Simulation summary

| Formula | Symmetry | expt. | Method | Remark | Result |
|---|---|---|---|---|---|
| Sr<sub>2</sub>GaSbO<sub>6</sub> | R-3, rhombohedral | Sr2GaSbO6 (tetragonal, I4/m): density 6.22 g/cm³ | DFT-HSE06 | - | calculated direct gap E<sub>g</sub>^dir 3.39 eV; mass per unit volume 6.32 g/cm3; energy relative to competing phases 13 meV/atom |
| Li<sub>3</sub>Nb<sub>3</sub>MoRu<sub>4</sub>Ge<sub>4</sub> | Cm, monoclinic | - | DFT-HSE06 | - | calculated direct gap E<sub>g</sub>^dir 0.73 eV; mass per unit volume 8.39 g/cm3; energy relative to competing phases -8 meV/atom |
| CsErO<sub>2</sub> | Pbca, orthorhombic | - | DFT-HSE06 | 4f levels left out | calculated direct gap E<sub>g</sub>^dir 4.79 eV; calculated E<sub>g</sub> (with SOC) 4.78 eV |
| TiSn<sub>2</sub>O<sub>4</sub> | P4<sub>2</sub>/mbc, tetragonal | band gap 1.5 eV (powder, surface photovoltage spectroscopy) | DFT-HSE06 | - | calculated direct gap E<sub>g</sub>^dir 2.09 eV; mass per unit volume 5.38 g/cm3; energy relative to competing phases 34 meV/atom |
| NaBa<sub>4</sub>Y<sub>2</sub>B<sub>8</sub>O<sub>18</sub>IBr<sub>2</sub> | P4<sub>2</sub>nm, tetragonal | - | DFT-r2SCAN | - | calculated direct gap E<sub>g</sub>^dir 3.88 eV |
| BiIrSe<sub>3</sub> | Pnma, orthorhombic | - | DFT-HSE06 | - | calculated direct gap E<sub>g</sub>^dir 1.60 eV |
| BiScO<sub>4</sub> | P2/c, monoclinic | - | r2SCAN+rVV10 | - | calculated direct gap E<sub>g</sub>^dir 1.63 eV |
| LaBi<sub>3</sub>Ge<sub>3</sub>Se<sub>3</sub>S<sub>9</sub> | Cc, monoclinic | - | DFT-HSE06 | - | calculated direct gap E<sub>g</sub>^dir 2.47 eV |
| K2NiF6 | R-3m | - | DFT-HSE06 | - | calculated direct gap E<sub>g</sub>^dir 4.33 eV |
| Sn3WO6 | C2/m | - | DFT-HSE06 | - | calculated direct gap E<sub>g</sub>^dir 3.25 eV; mass per unit volume 6.05 g/cm3; energy relative to competing phases 60 meV/atom |
| KBaInMoO<sub>6</sub> | F-43m, cubic | - | DFT-HSE06 | - | calculated direct gap E<sub>g</sub>^dir 3.68 eV |
| Cs<sub>2</sub>CdGeTe<sub>4</sub> | Pca2<sub>1</sub>, orthorhombic | - | DFT-HSE06 | - | calculated direct gap E<sub>g</sub>^dir 1.83 eV |
| ZnMn<sub>3</sub>O<sub>7</sub> | P6<sub>3</sub>, hexagonal | - | DFT-HSE06 | - | calculated direct gap E<sub>g</sub>^dir 3.33 eV |
| GeOs<sub>2</sub>SiS<sub>4</sub> | P1, triclinic | - | DFT-HSE06 | - | calculated direct gap E<sub>g</sub>^dir 0.30 eV |
| GdBiFe<sub>2</sub>O<sub>6</sub> | Pmc2<sub>1</sub>, orthorhombic | GdBiFe2O6 (alloy, Pnma): band gap 1.8 eV (UV-vis absorption) | DFT-HSE06 | - | calculated direct gap E<sub>g</sub>^dir 3.45 eV; calculated E<sub>g</sub> (with SOC) 3.38 eV |
| molybdenum trioxide | Pna2<sub>1</sub>, orthorhombic | MoO3 (orthorhombic alpha-MoO3, Pnma): smallest direct gap 3.2 eV (nanostructure, diffuse reflectance spectroscopy) | r2SCAN+U | - | calculated direct gap E<sub>g</sub>^dir 2.30 eV |
| LiBiSe2 | P-3m1 | - | DFT-HSE06 | - | calculated direct gap E<sub>g</sub>^dir 1.63 eV |
| neodymium diselenide | P2<sub>1</sub>/c, monoclinic | - | DFT-HSE06 | 4f levels left out | calculated direct gap E<sub>g</sub>^dir 1.21 eV; calculated E<sub>g</sub> (with SOC) 0.42 eV |
| LiTiCoGe | F-43m, cubic | - | r2SCAN+rVV10 | - | calculated direct gap E<sub>g</sub>^dir 1.85 eV |
| Pt<sub>2</sub>TiO<sub>6</sub> | C2/m, monoclinic | - | DFT-HSE06 | - | calculated direct gap E<sub>g</sub>^dir 2.17 eV |
| InTa<sub>2</sub>O<sub>4</sub>F<sub>3</sub> | P4mm, tetragonal | - | DFT-HSE06 | - | calculated direct gap E<sub>g</sub>^dir 3.63 eV |
| MgAl<sub>2</sub>Se<sub>4</sub> | I-42m, tetragonal | - | DFT-HSE06 | - | calculated direct gap E<sub>g</sub>^dir 3.19 eV |
| GaBO3 | Cmcm | - | DFT-r2SCAN | - | calculated direct gap E<sub>g</sub>^dir 4.46 eV |
| Cd<sub>2</sub>Si<sub>3</sub>Se<sub>6</sub>S<sub>2</sub> | P2, monoclinic | - | DFT-HSE06 | - | calculated direct gap E<sub>g</sub>^dir 3.12 eV |